First-principles data

| Compound | Symmetry | System | measured | Theory | Remark | Result |
|---|---|---|---|---|---|---|
| NiV2Se6 | C2/m | sheet, 2 layers | - | SG4 | - | WF 5.06 eV |
| layered perovskite MoO4Sr2 | - | - | - | PBEsol | - | V/N 13.7 Å3/atom |
| Hf6FeNi intermetallic | I4/mmm, no. 139 | (100)-oriented surface, t_film = 4.5 Å | - | PBEsol | - | specific surface energy 1.76 J/m² |
| W3VS5Se3 | P3m1 | neutral W vacancy (site 2 of 3), 36-atom cell | - | r²SCAN+D3(BJ) | - | average DOS within approximately ±0.4 eV of the Fermi level 0.134 states/eV per atom; spin polarisation near the Fermi level -25.89 %; total spin magnetic moment of the cell 2.961 μB; largest local spin magnetic moment μ_spin 0.978 μB |
| AsSe2 | - | neutral Se vacancy (next to 1 As) in a sheet, 30-atom supercell | - | LDA | doubtful | electron affinity (EA) 4.28 eV |
| C15 Cr2Nb | - | Sn substituting for Cr, 1 of 16 replaced | - | HSE06 | - | average DOS within approximately ±0.4 eV of the Fermi level 0.584 states/eV per atom |
| NaGeSbO5 | C2/c | Sn substituting for Ge, 1 in 6 | - | LDA | doubtful: it includes the strain energy of another functional's geometry | energy of substitution 0.96 eV |
| CaFe4Al8 | C2/m | - | CaFe4Al8 (I4/mmm): ordered moment 0.714 μB (for Fe, 4 K, neutron powder diffraction) | HSE06 | - | average DOS within approximately ±0.4 eV of the Fermi level 0.288 states/eV per atom; spin polarisation near the Fermi level -23.25 %; largest local spin magnetic moment μ_spin 2.588 μB |